[derived from HSE06 and from r2SCAN's bands fitted to HSE06's (with spin-orbit coupling)] ZnBe4S5 [P21]: calculated band gap with spin-orbit coupling = 4.77 eV
[DFT-PBEsol] BeMoB [No. 194]: volume = 9 Å³ per atom
[DFT (r2SCAN)] SnCa2Sr2S5 [No. 12]: volume = 25 Å³ per atom
[r2SCAN+rVV10] delta-TaN [Fm-3m]: formation energy = -1.0 eV per atom; vs experimental value: TaN (phase not stated): formation enthalpy = -58.2 kcal/mol (298 K)
[r2SCAN+D4] titanium(IV) oxysulfate [No. 63]: volume = 14 Å³ per atom; vs experimental value: TiO(SO4) (Pnma): volume = 12.95 Å³/atom (298 K, diffraction)
[DFT (r2SCAN)] LiCuZn4 [P-3m1]: density = 6.96 g/cm³, energy above competing phases = 43 meV/atom, cohesive energy = 2.00 eV/atom, states at Fermi level = 0.20 per eV per atom
[hybrid DFT (HSE06)] SnCrTlS4 [No. 6]: calculated least direct gap = 2.07 eV
[DFT (r2SCAN)] mercurous sulphate [No. 13]: electronic permittivity = 3.82
[DFT (r2SCAN)] witherite (BaCO3) [Pnma]: magnetic moment = 0.0 μB per atom
[DFT (r2SCAN)] ScLiSe2 [No. 123]: density = 4.34 g/cm³, cohesive energy = 4.38 eV/atom
[DFT (r2SCAN)] Al2LaGe2 [No. 164]: volume = 22 Å³ per atom; vs experimental value: volume = 22.43 Å³/atom (diffraction)
[DFT (r2SCAN)] YbBe2Si2 [C2/m]: density = 5.73 g/cm³, cohesive energy = 4.15 eV/atom, states at Fermi level = 0.134 per eV per atom
[DFT (r2SCAN)] PbGe3Te4 [No. 160]: magnetic moment = 0.0 μB per atom
[PBEsol, quasi-harmonic to first order] skutterudite Ru4EuP12: mean linear thermal expansion at 300 K by PBEsol = 6.5 10⁻⁶/K, mean linear thermal expansion from 300 to 1000 K by PBEsol = 7.5 10⁻⁶/K, mean Grüneisen parameter at 300 K by PBEsol = 1.44, thermal pressure coefficient at 300 K by PBEsol = 3.36 MPa/K
[r2SCAN+rVV10] Pt2RbSe3 [No. 166]: lowest optical vibration at Γ = 44 cm⁻¹, highest vibration at Γ, with the longitudinal shift = 232 cm⁻¹
[vdW-DF-cx] AsP [No. 62]: formation energy = 0.1 eV per atom